{"compound": "rhombohedral CdZrN2", "space_group": "R-3m", "system": "neutral vacant Cd site, cell size N_atoms = 28", "method": "DFT (PBEsol)", "theoretical largest eigenvalue gap in the neighborhood of the Fermi level [eV]": 1.800, "theoretical HOMO-LUMO gap [eV]": 0.000}
{"compound": "zinc-blende Si0.5Sn0.5(110) slab", "system": "H-terminated 8.6 Å slab", "method": "HSE06@PBE", "theoretical min. direct gap [eV]": 1.778}
{"compound": "hexagonal LuThAl6", "space_group": "P-6m2", "method": "r²SCAN+D3(BJ)-ATM", "density of electronic states g(E) within roughly 0.2 eV on either side of the Fermi level [states/eV per atom]": 0.207}
{"compound": "double perovskite Ba2ScNbO6", "method": "mBJ", "theoretical largest eigenvalue gap in the neighborhood of the Fermi level [eV]": 3.656, "theoretical HOMO-LUMO gap [eV]": 3.656}
{"compound": "diamond cubic Si", "space_group": "Fd-3m", "method": "r2SCAN meta-GGA", "theoretical largest eigenvalue gap in the neighborhood of the Fermi level [eV]": 0.778, "theoretical HOMO-LUMO gap [eV]": 0.778, "expt.": "band gap 1.12 eV (diamond cubic, 300 K, absorptance spectroscopy with Tauc analysis)"}
{"compound": "monoclinic RuCoSi2", "space_group": "P21", "method": "PET-OMat-S (machine-learned potential)", "Voigt–Reuss–Hill shear modulus [GPa]": 94.81, "Young's modulus (Voigt–Reuss–Hill average) [GPa]": 246.3}
{"compound": "rhombohedral Ga2ScAlSe6", "space_group": "R3", "method": "DFT (PBEsol)", "directionally averaged hole effective mass (harmonic mean) [mₑ]": 0.804}
{"compound": "bcc gold", "system": "Cu substitutional, 1 out of 32", "method": "SevenNet-l3i5 (machine-learned potential)", "substitutional energy [eV]": -0.01}